## Cu1 Mn1 Zn6 (space group P4/mmm), +2% biaxial strain parallel to (001), zero out-of-plane strain
PBEsol results
remark: doubtful: it relaxed to a cell whose proportions differ from the given one's by over 8%
magnetic moment per atom: 0.38 μ_B/atom

## Mn3 Mo2 Si1 (space group R-3m), in the Nb2Mn3Si lattice
r2SCAN results
magnetic moment per atom: 1.02 μ_B/atom

## manganese aluminum (MnAl) (space group P4/mmm), under 5 GPa
HSE06 results
magnetic moment per atom: 1.81 μ_B/atom

## paramelaconite (Cu4O3)
PBEsol results
magnetic moment per atom: 0.13 μ_B/atom

## Mn1 V8 W3 (space group P-4m2)
r2SCAN results
magnetic moment per atom: 0.20 μ_B/atom

## Co2 Fe1 Ga1 (space group P4/mmm)
r2SCAN+SOC results
magnetic moment per atom: 1.28 μ_B/atom
observed: Co2 Fe1 Ga1 (Fm-3m): saturation moment per atom 1.3 μB (low temperature compared to Tc, SQUID magnetometry)

## Co1 Sc1 Zn1 Zr1 (space group P4mm)
LDA results
magnetic moment per atom: 0.00 μ_B/atom

## Co2 Fe1 Mn1 Ni6 (space group Pm)
HSE06 results
remark: doubtful: the cell isn't fully relaxed
magnetic moment per atom: 1.66 μ_B/atom

## Co3Al (space group Pm-3m)
r2SCAN results
magnetic moment per atom: 1.15 μ_B/atom

## FeNi4 (space group Immm)
PBEsol results
magnetic moment per atom: 1.02 μ_B/atom
observed: Fe0.2Ni0.8 (alloy, Fm-3m): saturation moment per atom 1.03 μB (magnetisation)

## Fe2 Mn1 Ni3 (space group P4/mmm)
r2SCAN results
magnetic moment per atom: 2.03 μ_B/atom

## Ni7Ag (space group Fm-3m)
SCAN results
magnetic moment per atom: 0.62 μ_B/atom

## chromium dioxide (CrO2) (space group Fm-3m), in the WO2 lattice
GAM results
magnetic moment per atom: 0.67 μ_B/atom
observed: unstrained CrO2 (P42/mnm): saturation moment per atom 0.667 μB (0 K)

## Ag1 Co3 Mo2 (space group P-6m2)
PBEsol results
magnetic moment per atom: 0.21 μ_B/atom

## Ag1 Bi1 Cr2 F8 (space group I422)
PBEsol+U results
magnetic moment per atom: 0.67 μ_B/atom

## Ti2V3CN4 (space group P-6m2)
LDA results
magnetic moment per atom: 0.00 μ_B/atom

## Ba2Co3IrAs4 (space group C222)
HSE06 results
magnetic moment per atom: 0.49 μ_B/atom

## Rb2CuF5 (space group P4/mmm)
r2SCAN results
remark: not the ground state
magnetic moment per atom: 0.25 μ_B/atom

## Au2 Cr1 Fe1 Pd8 (space group Fmmm)
r2SCAN results
remark: not the ground state
magnetic moment per atom: 0.65 μ_B/atom

## gadolinium tantalate (GdTaO4) (space group P2/c), under +1.5% shear between [010] and [100]
r2SCAN results
magnetic moment per atom: 1.17 μ_B/atom
observed: unstrained GdTaO4 (C2/c): saturation moment per atom 1.147 μB (powder, saturating magnetisation at 2 K and 9 T)

## O5 Pr2 S2 Sn2 (space group I4/mmm), in the Pr2Ti2O5S2 lattice
PBEsol+SOC results
magnetic moment per atom: 0.35 μ_B/atom

## WHfMoO6 (space group P312)
HISS results
magnetic moment per atom: 0.22 μ_B/atom

## Cd2 Ru1 Ti3 (space group P4/mmm)
LDA results
magnetic moment per atom: 0.00 μ_B/atom

## Co1 Cu5 (space group P4/mmm)
optB88-vdW results
magnetic moment per atom: 0.26 μ_B/atom

## Cr1 Cu3 Te4 (space group P-43m)
HSE06 results
magnetic moment per atom: 0.15 μ_B/atom

## Ga1 Mn2 Ti1 (space group Fm-3m), under biaxial strain of +1.2% in the (001) plane
PBEsol results
remark: doubtful
magnetic moment per atom: 0.73 μ_B/atom

## Ni3 Ru2 (space group C2/m)
r2SCAN results
magnetic moment per atom: 0.49 μ_B/atom

## NaReCl6 (space group R-3)
r2SCAN+D3(BJ)-ATM results
magnetic moment per atom: 0.25 μ_B/atom

## Cr1 F6 Ni1 (space group R-3)
HSE06 results
magnetic moment per atom: 0.00 μ_B/atom

## NaTiSe2 (space group I-4m2)
HSE06 results
magnetic moment per atom: 0.25 μ_B/atom

## Al4 Cu1 Ni1 Rh6 (space group I4/mmm), under biaxial strain of -2.25% in the (100) plane
HSE06 results
magnetic moment per atom: 0.14 μ_B/atom

## S2 Se4 V2 Zr1 (space group C2)
r2SCAN+rVV10 results
magnetic moment per atom: 0.24 μ_B/atom